DFT results

- RbBe2(BO3)F2 (R32, No. 155): r2SCAN average volume per atom 12.5 Å^3/atom; vs observed: volume 12.53 Å³/atom (293 K, diffraction)
- Sr5(AsO4)3F apatite: r2SCAN average volume per atom 15.3 Å^3/atom; vs observed: volume 15.22 Å³/atom (294 K, diffraction)
- keithconnite (Pd20Te7): r2SCAN average volume per atom 17.2 Å^3/atom
- Ba3Cr2S6 (R-3c, No. 167): r2SCAN average volume per atom 23.8 Å^3/atom
- Sr2Pd3O8 (R-3m, No. 166): r2SCAN average volume per atom 14.0 Å^3/atom
- ZnSe2O5 (Pbcn): r2SCAN average volume per atom 13.4 Å^3/atom
- ZnSc2GeO6 (R3, No. 146): r2SCAN average volume per atom 10.8 Å^3/atom
- ScAlCO (R-3m, No. 166): r2SCAN average volume per atom 11.6 Å^3/atom; vs observed: volume 11.55 Å³/atom (293 K, diffraction)
- double perovskite Ca2GaTaO6: r2SCAN average volume per atom 11.5 Å^3/atom
- Mg3Nb2O8 (Cmce): r2SCAN average volume per atom 12.0 Å^3/atom
- MoO3 (Pc): r2SCAN average volume per atom 13.6 Å^3/atom; vs observed: MoO3 (Pnma): volume 12.68 Å³/atom (293 K, diffraction)
- Sr2InTaO6 (I4/m, No. 87): r2SCAN average volume per atom 13.4 Å^3/atom; vs observed: volume 13.68 Å³/atom (diffraction)
- MgInAlS4 (I-4, No. 82): r2SCAN average volume per atom 24.1 Å^3/atom
- La5Cu5O13 (P4/m, No. 83): r2SCAN average volume per atom 12.2 Å^3/atom
- Ba3In2(PO4)4 (P2_1/c, No. 14): r2SCAN average volume per atom 14.2 Å^3/atom
- CaVOSe2 (C2/m): r2SCAN average volume per atom 18.2 Å^3/atom
- RbCa(CO3)F (P-62m, No. 189): r2SCAN average volume per atom 15.3 Å^3/atom; vs observed: volume 15.51 Å³/atom (293 K, diffraction)
- BaUO4 (Pbcm): r2SCAN average volume per atom 16.2 Å^3/atom
- PuI3 (Cmcm, No. 63): r²SCAN+rVV10 average volume per atom 37.5 Å^3/atom
- α-WP2: r2SCAN average volume per atom 14.7 Å^3/atom; vs observed: volume 14.60 Å³/atom (diffraction)
- Ba3IrO6 (P4/mnc, No. 128): r2SCAN average volume per atom 16.8 Å^3/atom
- CsLiBr2 (P4/nmm): r²SCAN+rVV10 average volume per atom 32.3 Å^3/atom
- BiCuOSe (P4/nmm, No. 129): r2SCAN average volume per atom 17.3 Å^3/atom
- Y2O2Se (P-3m1, No. 164): r2SCAN average volume per atom 17.3 Å^3/atom